Computed values

With DFT-PBEsol, we obtain for BaCaNb₂O₆ in Amm2, No. 38 a volume of 13.1 Å³ per atom.
With DFT-PBE, we obtain for Rh in Fm-3m a density of states within about 0.4 eV of the Fermi level of 1.448 states/eV per atom.
Calculations on a nanosheet of boron nitride (parallel-stacked bilayer, N on top of B) with rev-vdW-DF2 (remark: doubtful) yield an ionization energy of 5.90 eV.
Calculations on Ag₄TiSe₄ in I4̄2m, No. 121 with PET-MAD-S 1.6 (machine-learned potential) yield a volume of 25.0 Å³ per atom.
With SevenNet-l3i5 (machine-learned potential), we obtain for CsSnClIBr in Pmmm (2 + 2 superlattice) a volume of 41.4 Å³ per atom.
Calculations on SiGeN₂O in Cm, No. 8 (superlattice period 1 + 1) with DFT (LDA) yield a mean distance from Si to its 4 nearest neighbours of 1.703 Å and a mean distance from Ge to its 4 nearest neighbours of 1.811 Å.
With DFT-PBE, we obtain for Sr₂ZrSnO₆ in P4/mmm, No. 123 a volume of 14.2 Å³ per atom.
With DFT-PBEsol, we obtain for zinc-blende gallium arsenide in F4̄3m, No. 216 a Vickers hardness (empirical estimate) of 6.528 GPa, a longitudinal speed of sound in a polycrystal of 4.894 km/s, a transverse speed of sound in a polycrystal of 2.856 km/s and an elastic Debye temperature of 333.3 K. In the lab, it shows a Knoop hardness of 750 kgf/mm², or 7.35 GPa (50 g load), a longitudinal speed of sound of 5.09 km/s (298 K), a transverse speed of sound of 3.35 km/s (single crystal, 300 K, piezoelectrically active shear mode) and a Debye temperature of 344 K (zincblende, 300 K).
Calculations on lead in Fm3̄m, No. 225 with DFT-PBEsol yield a Drude plasma energy (mean over directions) of 9.424 eV and a resistivity times mean free path, ρλ (mean over directions) of 8.045 10⁻¹⁶ Ω m². In experiments on it, the plasma energy is 7.36 eV (Drude fit by eye to infrared optical constants).
With revTPSS, we obtain for TaNbSi₂C₄ in P3m1, No. 156 (superlattice period 1 + 1) (remark: doubtful: it includes the strain energy of another functional's geometry) a formation energy of 0.05 eV per atom.
With DFT-PBEsol, we obtain for Lu₂PBi in R3̄m, No. 166 a formation energy of -1.14 eV per atom.
With MACE-MPA-0 (machine-learned potential), we obtain for ScInGa2O6 in P-3m1 (1 + 1 superlattice) a bulk modulus of 166 GPa.
Calculations on a nanosheet of manganese disulfide (bilayer, parallel stacking, S over S) with DFT-r2SCAN yield an electron affinity of 5.54 eV.
Calculations on AlGaAs₂ in P3m1, No. 156 (superlattice period 2 + 2) with SevenNet-0+D3(BJ) (machine-learned potential) yield a volume of 22.9 Å³ per atom.
With PET-MAD-S 1.6 (machine-learned potential), we obtain for Ta₂SnPbS₄ in P6̄m2, No. 187 (superlattice period 2 + 2) a formation energy of -1.00 eV per atom.
Calculations on Cd4MgZnN4 in P4/mmm (1 + 1 superlattice) with DFT-PBEsol yield a density of 6.715 g/cm³, a mean distance to the nearest neighbour of 2.094 Å, a lattice constant a of 3.379 Å, a lattice constant c of 12.89 Å, a mean distance from Zn to its 2 nearest neighbours of 1.834 Å and a mean distance from Mg to its 2 nearest neighbours of 1.959 Å.
Calculations on SnSi in R-3m with DFT-PBEsol (remark: doubtful: it includes the strain energy of another functional's geometry) yield a formation energy of 0.22 eV per atom.
Calculations on Ca₂ScReO₆ in Fm3̄m, No. 225 with DFT-PBEsol yield a volume of 12.3 Å³ per atom.
Calculations on a nanosheet of iron(II) bromide (bilayer, 180° twist, Br on top of Br) with DFT (LDA) yield a density of states within about 0.2 eV of the Fermi level of 0.872 states/eV per atom, a spin polarisation near the Fermi level of -99.99 %, a largest spin moment on one atom of 3.479 μB and a binding energy of the two layers of 0.097 J/m².
With MACE-MPA-0 (machine-learned potential), we obtain for matlockite-type BaFBr in P4/nmm a volume of 26.6 Å³ per atom. When BaFBr (P4/nmm) is measured, the volume is 25.20 Å³/atom (diffraction).
Calculations on Cd₂MgZnSeTe₃ in Pmm2, No. 25 (superlattice period 2 + 2) with PET-OMat-S (machine-learned potential) yield a shear modulus (Hill average) of 15.46 GPa, a Young's modulus (Hill average) of 40.88 GPa, a Poisson's ratio (Hill average) of 0.322, a longitudinal speed of sound in a polycrystal of 3.436 km/s, a transverse speed of sound in a polycrystal of 1.761 km/s and an elastic Debye temperature of 184.4 K.
With MACE-MPA-0+D3(BJ) (machine-learned potential), we obtain for a nanosheet of ScSbSe₂Te (2L, twist angle 0°, Te aligned over a subsurface Se atom) a binding energy of the two layers of 0.501 J/m².
With DFT-PBEsol, we obtain for SnCdSeS in R3̄m, No. 166 (superlattice period 2 + 2) a density of 6.150 g/cm³, a mean distance to the nearest neighbour of 2.809 Å, a lattice constant a of 4.051 Å, a lattice constant c of 38.99 Å, a mean distance from S to its 6 nearest neighbours of 2.812 Å and a mean distance from Se to its 6 nearest neighbours of 2.888 Å.
Calculations on 1T-titanium diselenide with PBE+D3(BJ) yield a density of states within about 0.4 eV of the Fermi level of 0.329 states/eV per atom.